## NbTa2VN4 (#156), at 6 GPa
LDA results
volume: 11.8 Å³/atom

## ScCuCl4 (#65), at 6 GPa
RPBE results
volume: 21.3 Å³/atom

## Nb2Pb2O7 (#227), -0.8% biaxial strain in the (001) plane
PBE results
volume: 14.2 Å³/atom

## In5P2Sb3 (#44)
PBEsol results
volume: 30.6 Å³/atom

## GaAl3N4 (Cc)
PBEsol results
volume: 10.7 Å³/atom

## TaLuS2 (P-6m2)
PET-OMAD-S (machine-learned potential) results
volume: 20.3 Å³/atom

## fluorite magnesium difluoride, -2% uniaxial strain along [110]
PET-OMAD-S (machine-learned potential) results
volume: 10.0 Å³/atom
expt.: unstrained MgF2 (P42/mnm): volume 10.88 Å³/atom (diffraction)

## Ti3HfSi4 (#6)
PBE results
volume: 15.5 Å³/atom